Calculated properties

sanguite (potassium copper trichloride) [P21/c, No. 14] / DFT-PBEsol (remark: not the ground state) / cell length a: 4.029 angstrom / cell parameter along the b axis: 13.68 angstrom / cell parameter along the c axis: 8.654 angstrom / ρ: 2.935 g/cm³ / ⟨d_NN⟩: 2.419 angstrom / ∠(a, c) of the conventional cell: 97.34 degrees [experiment: a = 4.028, b = 13.791, c = 8.733 Å (single crystal, 293 K, single-crystal X-ray diffraction, on the paper's own axes), density 2.86 g/cm³ (monoclinic)]
HfS3Se5Zr3 [Cm, No. 8], Bi on the Zr site (next to 2 S and 4 Se), 1/6 substitution / r2SCAN+D3(BJ) / cell length a: 25.22 angstrom / cell parameter along the b axis: 3.775 angstrom / cell parameter along the c axis: 6.520 angstrom / mean dopant-site bond length (CN = 6): 2.778 angstrom / per-atom volume change ΔV/V_0: 2.384 %
HgSe2Te2Zn3 [P3m1, No. 156], Mg on the Zn site (next to 4 Se), 1/12 substitution / DFT-r2SCAN / cell length a: 4.249 angstrom / cell parameter along the c axis: 14.05 angstrom / mean dopant-site bond length (CN = 4): 2.611 angstrom / per-atom volume change ΔV/V_0: 0.907 %
platinum palladium telluride PtPd3Te8 [P-3m1, No. 164], S on the Te site (site 4 of 4), S doping level: 4.17% / DFT-r2SCAN / cell length a: 4.038 angstrom / cell parameter along the c axis: 21.23 angstrom / mean dopant-site bond length (CN = 3): 2.506 angstrom / per-atom volume change ΔV/V_0: -0.684 %
iridium platinum palladium silicide IrPt5Pd4Si5 [C2, No. 5], short dopant–dopant distance / DFT-r2SCAN / cell length a: 5.750 angstrom / cell parameter along the b axis: 28.18 angstrom / cell parameter along the c axis: 5.653 angstrom / d_min(Ir–Ir): 2.875 angstrom
calcium lanthanum tantalum oxide Ca2LaTaO6 [Pc, No. 7] / DFT-r2SCAN / cell length a: 5.661 angstrom / cell parameter along the b axis: 5.901 angstrom / cell parameter along the c axis: 9.926 angstrom
titanium tantalum carbide Ti3TaC [C2/m, No. 12], Si on the C site, 1/6 substitution / DFT-r2SCAN / cell length a: 9.808 angstrom / cell parameter along the b axis: 4.385 angstrom / cell parameter along the c axis: 7.954 angstrom / mean dopant-site bond length (CN = 6): 2.392 angstrom / per-atom volume change ΔV/V_0: 2.689 %
intermetallic La4Ga3Tl [Pmm2, No. 25] / DFT-r2SCAN / cell length a: 4.354 angstrom / cell parameter along the b axis: 4.682 angstrom / cell parameter along the c axis: 11.55 angstrom / ρ: 6.833 g/cm³ / ⟨d_NN⟩: 3.012 angstrom / average distance between Tl and its 2 nearest neighbours: 2.827 angstrom
intermetallic MnFe5 [P1, No. 1] / DFT-PBEsol (remark: doubtful: a reported test of magnetic order or of stability may not show what is said of it) / cell length a: 2.433 angstrom
FRb3S [Pm-3m, No. 221] / DFT-HSE06 / cell length a: 5.338 angstrom / ρ: 3.356 g/cm³ / ⟨d_NN⟩: 2.890 angstrom / average distance between S and its 12 nearest neighbours: 3.775 angstrom
yttrium cadmium selenide Y2CdSe4 [I41/amd, No. 141], Cl on the Se site, 1/16 substitution / DFT-PBEsol / cell length a: 8.228 angstrom / cell parameter along the c axis: 11.60 angstrom / mean dopant-site bond length (CN = 4): 2.935 angstrom / per-atom volume change ΔV/V_0: 0.244 %
zinc-blende Si0.5Ge0.5, Re on the Si site, 1/27 substitution / DFT-r2SCAN / cell length a: 5.551 angstrom / mean dopant-site bond length (CN = 4): 2.415 angstrom / per-atom volume change ΔV/V_0: 0.302 %
PbAt2 [R-3m] / r2SCAN+rVV10 / cell length a: 4.607 angstrom / cell parameter along the c axis: 21.92 angstrom / ρ: 7.756 g/cm³ / ⟨d_NN⟩: 3.312 angstrom / avg. interlayer spacing: 7.306 angstrom
Mn2FeAl [P4mm], Cr substituting for Mn (next to 4 Al and 8 Mn), 1 in 16 / DFT-r2SCAN (remark: doubtful) / cell length a: 2.695 angstrom / cell parameter along the c axis: 7.164 angstrom / mean dopant-site bond length (CN = 12): 2.655 angstrom / per-atom volume change ΔV/V_0: 0.826 %
In6S2Se3Te [P3m1, No. 156] / r2SCAN+D3(BJ) / cell length a: 4.026 angstrom / cell parameter along the c axis: 25.13 angstrom
BeS3Te2Zn4 [R3m, No. 160], Ag on the Zn site (site 3 of 4), Ag doping level: 25% / DFT-r2SCAN / cell length a: 3.848 angstrom / cell parameter along the c axis: 51.47 angstrom / mean dopant-site bond length (CN = 4): 2.698 angstrom / per-atom volume change ΔV/V_0: -0.116 %
h-tungsten trioxide [P6/mmm, No. 191], Hf on the W site, Hf doping level: 16.7% / DFT-r2SCAN / cell length a: 7.463 angstrom / cell parameter along the c axis: 3.854 angstrom / mean dopant-site bond length (CN = 6): 2.039 angstrom
calcium manganese germanide Ca2MnGe2 [C2/m, No. 12] / DFT-PBEsol / cell length a: 10.96 angstrom / cell parameter along the b axis: 4.315 angstrom / cell parameter along the c axis: 10.36 angstrom
intermetallic Hf6PtAl2 [P-62m, No. 189], Ge on the Al site, 1/6 substitution / DFT-r2SCAN / cell length a: 7.886 angstrom / cell parameter along the c axis: 3.351 angstrom / mean dopant-site bond length (CN = 9): 2.901 angstrom / per-atom volume change ΔV/V_0: -0.425 %
La6IrTe2 [P31m] / DFT-r2SCAN / cell length a: 8.851 angstrom / cell parameter along the c axis: 4.098 angstrom
Br4I2Rb2Te [I4/m, No. 87] / DFT-HSE06 / cell length a: 7.945 angstrom / cell parameter along the c axis: 11.61 angstrom / ρ: 3.952 g/cm³ / ⟨d_NN⟩: 2.967 angstrom / minimum nearest-neighbour distance: 2.709 angstrom
AlAsGaN [Cm, No. 8] / DFT-PBEsol / cell length a: 13.38 angstrom / cell parameter along the b axis: 3.557 angstrom / cell parameter along the c axis: 8.469 angstrom
CuBS2 [I-42d], Ni substituting for B, 1 in 10 / DFT-r2SCAN / cell length a: 4.999 angstrom / cell parameter along the c axis: 9.205 angstrom / mean dopant-site bond length (CN = 4): 2.177 angstrom / per-atom volume change ΔV/V_0: 2.254 %
indium gallium phosphide In6GaP7 [Imm2, No. 44], Si on the In site (site 3 of 3), 1/12 substitution / DFT-r2SCAN / cell length a: 4.176 angstrom / cell parameter along the b axis: 28.72 angstrom / cell parameter along the c axis: 5.712 angstrom / mean dopant-site bond length (CN = 4): 2.306 angstrom / per-atom volume change ΔV/V_0: -1.812 %
intermetallic Ru3Rh3Co [R3m, No. 160], Cu on the Ru site (site 3 of 3), Cu doping level: 16.7% / DFT-PBEsol / cell length a: 2.651 angstrom / cell parameter along the c axis: 44.85 angstrom / mean dopant-site bond length (CN = 12): 2.638 angstrom / per-atom volume change ΔV/V_0: -0.766 %
As2AuGe [I-42d, No. 122], Ag on the Au site, 1/8 substitution / DFT-r2SCAN / cell length a: 5.853 angstrom / cell parameter along the c axis: 11.09 angstrom / mean dopant-site bond length (CN = 4): 2.542 angstrom / per-atom volume change ΔV/V_0: 0.116 %
intermetallic Zn3Al [I4/mmm, No. 139] / DFT-r2SCAN / cell length a: 3.905 angstrom / cell parameter along the c axis: 7.809 angstrom
Al6As5Sb [P-4m2, No. 115], Ge on the As site (site 3 of 3), 1/20 substitution / DFT-r2SCAN / cell length a: 4.067 angstrom / cell parameter along the c axis: 17.38 angstrom / mean dopant-site bond length (CN = 4): 2.456 angstrom / per-atom volume change ΔV/V_0: 0.224 %
cobalt gold telluride Co2AuTe4 [I41/amd, No. 141], Se on the Te site, 1/16 substitution / DFT-r2SCAN / cell length a: 7.689 angstrom / cell parameter along the c axis: 10.87 angstrom / mean dopant-site bond length (CN = 4): 2.475 angstrom / per-atom volume change ΔV/V_0: -1.158 %
barium lanthanum bismuth selenide Ba7LaBi2Se4 [Pm, No. 6], short dopant–dopant distance / DFT-r2SCAN / cell length a: 10.34 angstrom / cell parameter along the b axis: 10.70 angstrom / cell parameter along the c axis: 10.45 angstrom / d_min(La–La): 3.571 angstrom
yttrium zinc nitride Y4ZnN3 [P63/mmc, No. 194] / DFT-r2SCAN / cell length a: 3.477 angstrom / cell parameter along the c axis: 26.28 angstrom
potassium sodium aluminum germanide KNaAl2Ge2 [P4mm, No. 99] / DFT-r2SCAN / cell length a: 4.207 angstrom / cell parameter along the c axis: 8.056 angstrom